Simulation summary

Task: estimate the r2SCAN+U result for NiMnO(AsO4) (space group C2/c).
Answer: energy of formation -1.59 eV per atom

Q: What does DFT (r2SCAN) give for chromium nitride (space group #216)?
A: The volume is 10.6 Å³ per atom.
In the lab, CrN (Fm-3m) shows a volume of 8.92 Å³/atom (diffraction).

Q: What does r2SCAN+U give for Cs3NiO2(O2)2 (space group #15) (remark: the magnetic order is undecided)?
A: The net moment is 0.30 μB per atom.

Q: What does hybrid DFT (HSE06) give for ordered Sr0.5Ca0.5AgP (space group #58)?
A: The volume is 22.3 Å³ per atom.

Q: What does DFT (r2SCAN) give for lutetium carbodiimide (space group #167)?
A: The volume is 15.2 Å³ per atom.
In experiments on it, the volume is 15.13 Å³/atom (293 K, diffraction).

Task: estimate the DFT (r2SCAN) result for Y3NiAl5 (space group #189).
Answer: calculated band gap 0.00 eV

Task: estimate the DFT (r2SCAN) result for Ba2Mn4GeP3 (space group #99).
Answer: density 5.07 g/cm³, energy above competing phases 37 meV/atom, cohesive energy 3.98 eV/atom and states at Fermi level 0.25 per eV per atom

Q: What does r2SCAN+rVV10 give for NaGdSe2 (space group #166)?
A: The largest atomic moment is 6.99 μB, the magnetisation is 0.00 T and the lead of parallel spins over the best other order is -2 meV per magnetic atom.

Q: What does DFT (r2SCAN) give for Al3NSO6 (space group R3m)?
A: The shear modulus is 104 GPa and the Young's modulus is 264 GPa.

Q: What does r2SCAN with spin-orbit coupling give for copper silver selenide (space group #63)?
A: The spin splitting at the valence edge in r2SCAN is 0.000 meV, the Rashba coefficient of the valence edge in r2SCAN is 0.00 eV Å, the spin splitting at the conduction edge in r2SCAN is 0.000 meV, the Rashba coefficient of the conduction edge in r2SCAN is 0.00 eV Å and the valley splitting of the valence edge in r2SCAN is 0.000 meV.

Q: What does r2SCAN+rVV10 give for manganese(III) sulfate (space group #146)?
A: The density is 3.16 g/cm³ and the cohesive energy is 4.54 eV/atom.
In experiments on Mn2(SO4)3 (phase not stated), the density is 3.24 g/cm³ (288 K).

Task: estimate the DFT (r2SCAN) result for ScTi2CuB5 (space group #164).
Answer: volume 10.0 Å³ per atom

Task: estimate the DFT (r2SCAN) result for manganese pyroarsenate (space group #12).
Answer: volume 12.6 Å³ per atom
In experiments on Mn2As2O7 (C2/m), the volume is 12.57 Å³/atom (295 K, diffraction).

Q: What does DFT (r2SCAN) give for NaBiCu2O4 (space group #44)?
A: The density is 6.97 g/cm³, the energy above competing phases is 77 meV/atom and the cohesive energy is 3.86 eV/atom.

Q: What does PBEsol+DMFT at 600 K, paramagnetic give for MnB2O4 (space group Pc) (double counting: following, kelvin: 600)?
A: The gap of the paramagnet by DMFT is 6.3 eV, the paramagnet's largest lasting local moment along one axis by DMFT is 4.9 μB and the largest instantaneous local moment along one axis by DMFT is 4.88 μB.

Q: What does DFT (r2SCAN) give for Co2SiP (space group #31)?
A: The net moment is 0.00 μB per atom.

Task: estimate the r2SCAN+D4 result for octasulfur monoxide (space group #2).
Answer: energy of formation -0.11 eV per atom

Q: What does DFT (r2SCAN) give for K3P (space group P63/mmc)?
A: The electronic permittivity by r2SCAN is 5.77.

Q: What does r2SCAN+rVV10 give for Sn5Sb2Te8 (space group I4/mmm)?
A: The net moment is 0.00 μB per atom.

Q: What does r2SCAN+rVV10 give for NaLaHf2O6 (space group Fm-3m)?
A: The density is 7.52 g/cm³, the energy above competing phases is 139 meV/atom and the cohesive energy is 7.04 eV/atom.

Task: estimate the PBE+U result for MnFe2O4 (space group Imma).
Answer: volume 11.3 Å³ per atom
In the lab, MnFe2O4 (Fd-3m) shows a volume of 10.96 Å³/atom (diffraction).

Task: estimate the r2SCAN+U result for K8Ni2Mo3O16 (space group #1).
Answer: density 2.90 g/cm³ and energy above competing phases 38 meV/atom

Q: What does r2SCAN+rVV10 give for Li5SbS (space group I41md)?
A: The energy of formation is -0.97 eV per atom.

Q: What does DFT (PBE) give for tricobalt boride (space group #62)?
A: The net moment is 0.89 μB per atom.
In experiments on it, the saturation moment per atom is 0.84 μB (Fe3C type, bulk magnetic measurements).

Task: estimate the r2SCAN+rVV10 result for CaFe4P4 (space group P4/mmm).
Answer: net moment 0.00 μB per atom

Task: estimate the r2SCAN+rVV10 result for SrCu3O4 (space group #123).
Answer: energy of formation -1.35 eV per atom

Task: estimate the DFT (r2SCAN) result for Ca6PbBiO2 (space group #225).
Answer: energy of formation -1.74 eV per atom

Task: estimate the r2SCAN+D4 result for Hg3O2Cl2 (space group #14).
Answer: energy of formation -0.62 eV per atom

Q: What does r2SCAN+rVV10 give for Tl2Cd3(CN2)4 (space group #164)?
A: The volume is 15.1 Å³ per atom.

Q: What does r2SCAN+rVV10 give for Ti2Be (space group #123)?
A: The volume is 14.9 Å³ per atom.

Q: What does r2SCAN+U give for Ra2MnPoO6 (space group #225)?
A: The net moment is 0.00 μB per atom.

Q: What does DFT (PBE) give for CuPtO2 (space group #47)?
A: The energy of formation is -0.46 eV per atom.